With SCAN, we obtain for CaRh2O6 (P-31m) (remark: doubtful: it includes the strain energy of another functional's geometry) a ΔE_f of -1.42 eV per atom.

Experimentally, C20H17ClN2O4 (P1) has a volume of 10.29 Å³/atom (296 K, diffraction). With PET-OMat-S+D3(BJ) (machine-learned potential), we obtain for C20H17ClN2O4 (No. 1) a volume per atom of 9.8 Å³ per atom.

Calculations on Hf2W7 (No. 164) ((0001)-plane biaxial strain: -3%, cell clamped out of plane) with MVS yield a DOS within ~0.2 eV of E_F of 0.677 states/eV per atom.

With PET-OMat-S (machine-learned potential), we obtain for CoGdGe3 (No. 31) a min. optical phonon freq. at Γ (imag. as negative) of 57.12 cm-1.

With B1WC, we obtain for Pb4CaO5 (I4/m) a calculated E_g^dir of 1.403 eV.

With PBEsol, we obtain for N2O5Zr4 (No. 108) ((110) in-plane biaxial strain of -2%) a strain energy of 12.00 meV atom⁻¹ and an avg. in-plane stress (+ = tension) of -8.337 GPa.

With vdW-DF3-opt2, we obtain for BiHPbZn (No. 156) a DOS within ~0.2 eV of E_F of 0.102 states/eV per atom.

Calculations on AsB4Ga2Sb5 (No. 25) with r2SCAN yield an incompressibility of 85 GPa.

Calculations on In3La2Te6Y (No. 12) with SCAN yield a hole conductivity effective mass (directional harmonic mean) of 0.208 m_0.

With r2SCAN0, we obtain for Cs2O2Sn (No. 2) a calculated E_g^dir of 3.181 eV.

Calculations on PbV2 (No. 139) with r2SCAN yield a D_calc of 10.30 g/cm^3, a ⟨d_NN⟩ of 2.666 Å, a lattice parameter a of 3.304 Å, a c-axis lattice parameter of 9.126 Å and a mean distance between the lead site and the 10 closest atoms of 2.893 Å.

With PBEsol, we obtain for Hg2Mg2Te5Zn (No. 119) ((001)-plane biaxial strain: +2%, cell clamped out of plane) an effective mass of electrons of 0.05 m_0.

Calculations on As2BIn (No. 160) with RPA@r2SCAN yield a ΔE_f of 0.15 eV per atom.

With PBEsol, we obtain for AlNi12Sb3 (No. 123) a DOS within ~0.4 eV of E_F of 0.680 states/eV per atom, an arithmetic mean of the Voigt and Reuss shear moduli of 85.76 GPa, a polycrystalline Young's modulus (Hill) of 224.6 GPa, a C11 of 294.5 GPa, a C12 of 142.5 GPa and a C13 of 153.9 GPa.

With PBEsol+DMFT, we obtain for BaFeRhO6 (P312) (at 3 GPa) a calculated band gap E_g of 0.00 eV.

With r2SCAN, we obtain for NbMo2O8 (C2/m) a DOS within ~0.4 eV of E_F of 0.226 states/eV per atom.